Calculated properties

Calculations on monoclinic YWN3 (space group Pm) (+2.4% biaxial strain in the (001) plane) with B1WC yield a calculated VBM–CBM gap of 2.15 eV.
Calculations on tetragonal Ti2Ir2BiSb (space group P-4m2) (on the lattice of Hf2Ir2BiSb) with HSE06 hybrid DFT yield a calculated VBM–CBM gap of 1.46 eV.
When unstrained AgInTe2 (I-42d) is measured, the band gap is 0.95 eV (photoconductivity). Calculations on AgInTe2 (space group I-42m) (+0.5% biaxial strain in the (110) plane) with GW (G0W0 from r²SCAN) yield a calculated VBM–CBM gap of 1.84 eV.
With HISS, we obtain for orthorhombic CaYCu2Ga4 (space group Amm2) a calculated VBM–CBM gap of 0.00 eV.
With HSE06 hybrid DFT, we obtain for monoclinic MgHg3S2Te2 (space group Pm) (+1.6% biaxial strain in the (001) plane) a calculated VBM–CBM gap of 0.50 eV.
Calculations on tetragonal CsK4CuO2Se (space group P4/mmm) (+0.75% uniaxial strain along [001]) with HSE06 hybrid DFT yield a calculated VBM–CBM gap of 2.55 eV.
Calculations on monoclinic Cs6H4IBr (space group C2/m) with DD-RSH-CAM yield a calculated VBM–CBM gap of 5.29 eV.
With HSE06 hybrid DFT, we obtain for tetragonal MoPtO4 (space group I41md) (remark: doubtful) a calculated VBM–CBM gap of 0.66 eV.
Calculations on orthorhombic PtSSe (space group Pmn21) with vdW-DF3-opt2 yield a calculated VBM–CBM gap of 0.19 eV.
Calculations on CsRbSn2O3 (space group R-3m) (-0.8% biaxial strain in the (10-10) plane) with HSE06 hybrid DFT yield a calculated VBM–CBM gap of 1.79 eV.
Calculations on YLuPAsO8 (space group I-4m2) with HSE06 hybrid DFT yield a calculated VBM–CBM gap of 6.42 eV.
Calculations on tetragonal BeZnGe2As4 (space group I-4) with DD-RSH-CAM yield a calculated VBM–CBM gap of 1.26 eV.
With DD-RSH-CAM, we obtain for trigonal NaLi2ScP2 (space group P-3m1) a calculated VBM–CBM gap of 1.04 eV.
With HSE12s, we obtain for trigonal CsNaCrCl6 (space group P312) a calculated VBM–CBM gap of 0.00 eV.
Calculations on monoclinic Li2PbGeS3Se (space group Cm) with HISS yield a calculated VBM–CBM gap of 3.06 eV.
With mBEEF, we obtain for CdLa3Y2 (space group P4/mmm) a calculated VBM–CBM gap of 0.00 eV.